First-principles data

tetragonal AgAsO2 (space group P4mm), pressure: 1.5 GPa by GGA-PBEsol (remark: doubtful) => electronic DOS in a window of about ±0.2 eV centered on the Fermi energy 0.102 states/eV per atom
rhombohedral Ta2NbTi2C5 (space group R3m), -2% [0001] uniaxial strain by GGA-PBEsol => cell volume per atom 10.5 Å3/atom
trigonal GeBi2Sb2Se7 (space group P3m1), +1% biaxial strain parallel to (0001) by HSE06@PBE (remark: doubtful: the step to a band edge, which was taken from another method's bands, may not hold here) => calculated band gap 0.28 eV
monoclinic ordered CsGeBr1.5I1.5 (space group Cm), -2.4% biaxial strain parallel to (001) by DFT-LDA => calculated direct band gap 0.337 eV
α-beryllium chloride (space group Ibam) by PBE+D3(BJ) => cell volume per atom 21.9 Å3/atom [experimental value: volume 22.58 Å³/atom (diffraction)]
Li2ReMoO6 (space group R-3) by MACE-MPA-0 (machine-learned potential) => K_0 129 GPa
NbN (space group Fm-3m) by GGA-PBEsol => ⟨v_F⟩ 9.000 10⁵ m/s, polycrystalline shear modulus in the Voigt-Reuss-Hill approximation 136.8 GPa, Hill Young's modulus E_H 361.2 GPa, elastic stiffness coefficient c11 714.9 GPa, elastic stiffness coefficient c12 146.2 GPa, elastic stiffness coefficient c44 79.72 GPa [experimental value: shear modulus 165 GPa (Voigt average of elastic constants measured by neutron scattering), Young's modulus 400 GPa (sound velocity), C11 608 GPa (295 K, neutron scattering), C12 134 GPa (295 K, neutron scattering), C44 117 GPa (295 K, neutron scattering)]
zinc-blende gallium phosphide (space group F-43m), +1.5% shear deformation between [110] and [001] by HSE06@PBE => calculated band gap 2.17 eV [experimental value: unstrained GaP (cubic, F-43m): band gap 2.26 eV (300 K)]
rhombohedral Al2Se3 (aluminum selenide) (space group R3), under biaxial strain of +2.25% in the (0001) plane, other dimensions fixed by GLLB-SC => hole eff. mass (directional harmonic avg.) 1.601 m_e
LiNbO3-type lithium tantalate, -1.2% biaxial strain parallel to (11-20) by GGA-PBEsol => cell volume per atom 10.3 Å3/atom [experimental value: unstrained LiTaO3 (R3c): volume 10.56 Å³/atom (diffraction)]
trigonal Cd2BaCTe (space group P3m1) by GGA-PBE => elastic stiffness coefficient c44 26.67 GPa, isotropic Poisson ratio (VRH) 0.291, longitudinal wave velocity of the polycrystalline aggregate 3.432 km s⁻¹, transverse sound velocity v_t of the polycrystalline aggregate 1.863 km s⁻¹, Debye temperature (elastic) 207.5 K
rock-salt europium monoxide, -1% [111] uniaxial strain by LAK => ⟨v_F⟩ 1.380 10⁵ m/s, max. atomic spin moment m_s 6.474 Bohr magnetons, strain energy E_s 0.869 meV/atom, σ_uniaxial (tensile > 0) -1.340 GPa [experimental value: unstrained EuO (rock salt, Fm-3m): ordered moment 6.9 μB (for Eu)]